DFT (PBE) predicts that a Fe atom occupying a Zr lattice site in cubic BaO3Zr (25% Fe) has a unit-cell parameter a of 4.167 Å, an average distance from the dopant site to its 6 nearest neighbors of 2.023 Å and a ΔV_atom/V_atom of -4.274 %.

DFT (r2SCAN) gives a P atom occupying an O lattice site (1-fold site) in CO4Si (I41md, tetragonal) (1 in 16) a unit-cell parameter a of 5.529 Å, a lattice constant c of 7.694 Å, a mean dopant–nearest-neighbour distance of 1.592 Å and a ΔV_atom/V_atom of 3.620 %.

DFT (r2SCAN) gives ScTaRu2Si2 (Pmn21) a unit-cell parameter a of 4.007 Å, a b lattice parameter of 6.291 Å, a lattice constant c of 7.240 Å, a theoretical density of 8.811 g/cm3, a mean nearest-neighbor separation of 2.524 Å and a mean Ta–neighbor distance (16 nearest neighbors) of 3.014 Å.

DFT (PBE) predicts that an Al atom occupying a Si lattice site (site 1 of 2) in ordered Ge1.5Si1.5N4 (C2, monoclinic) (1 in 6) has a unit-cell parameter a of 9.463 Å, a b lattice parameter of 6.751 Å, a lattice constant c of 6.632 Å, an average distance from the dopant site to its 4 nearest neighbors of 1.889 Å and a ΔV_atom/V_atom of 1.559 %.

DFT (PBEsol) gives ordered CdSe0.2Te0.8 (R3m, rhombohedral) a unit-cell parameter a of 4.543 Å and a lattice constant c of 55.55 Å.

DFT (PBE) predicts that CuAu-ordered InGaSb2 (P-4m2) has a unit-cell parameter a of 4.539 Å and a lattice constant c of 6.443 Å.

DFT (PBE) predicts that a Mn atom occupying a Co lattice site in beta-AlCo (1 in 16) has a unit-cell parameter a of 2.855 Å, an average distance from the dopant site to its 8 nearest neighbors of 2.461 Å and a ΔV_atom/V_atom of 0.376 %.

DFT (PBEsol) predicts that a Ta atom occupying a Zr lattice site in V2Zr (I41/amd, tetragonal) (under +2.4% of biaxial strain in the (001) plane, 12.5% Ta) has a unit-cell parameter a of 5.253 Å, a lattice constant c of 6.960 Å, an average distance from the dopant site to its 16 nearest neighbors of 3.003 Å and a ΔV_atom/V_atom of -0.689 %.

DFT (PBEsol) predicts that a 2D sheet of MoNbSe4 has a unit-cell parameter a of 3.351 Å, a b lattice parameter of 5.800 Å and a thickness d from the bottommost to the topmost atom of 3.371 Å.

DFT (r2SCAN) gives HfO8Ti2V (Cmm2, orthorhombic) a unit-cell parameter a of 6.488 Å, a b lattice parameter of 6.573 Å and a lattice constant c of 6.071 Å.

DFT (PBE) predicts that CdHf4Pd (C2/m, monoclinic) has a unit-cell parameter a of 12.26 Å, a b lattice parameter of 3.243 Å, a lattice constant c of 6.501 Å, a theoretical density of 12.41 g/cm3, a mean nearest-neighbor separation of 2.978 Å and a β (conventional cell) of 105.0 °.

DFT (PBE) gives a C atom occupying a N lattice site in AsGa2N (P3m1, trigonal) (25% C) a unit-cell parameter a of 3.571 Å, a lattice constant c of 6.231 Å, an average distance from the dopant site to its 4 nearest neighbors of 2.054 Å and a ΔV_atom/V_atom of -1.084 %.

DFT (r2SCAN) predicts that a Ga atom occupying a Ge lattice site in ordered Ge0.25Si0.75 (Pmc21, orthorhombic) (1 in 8) has a unit-cell parameter a of 3.852 Å, a b lattice parameter of 6.702 Å, a lattice constant c of 6.411 Å, an average distance from the dopant site to its 4 nearest neighbors of 2.392 Å and a ΔV_atom/V_atom of 0.039 %.

DFT (PBE) predicts that BrH3Li4O3 (P21/m, monoclinic) has a unit-cell parameter a of 5.458 Å, a b lattice parameter of 7.628 Å, a lattice constant c of 6.554 Å and a β (conventional cell) of 93.90 °.

PBE+D3(BJ) gives HAlO2 (Cmc21) (under +0.8% of biaxial strain in the (010) plane) a unit-cell parameter a of 2.898 Å, a b lattice parameter of 11.85 Å and a lattice constant c of 3.750 Å. Measurements on HAlO2 (Cmc21) find a = 2.876, b = 12.24, c = 3.709 Å (diffraction, on the paper's own axes).

DFT (r2SCAN) predicts that Bi15Sb (R3m, rhombohedral) has a unit-cell parameter a of 9.048 Å and a lattice constant c of 24.66 Å.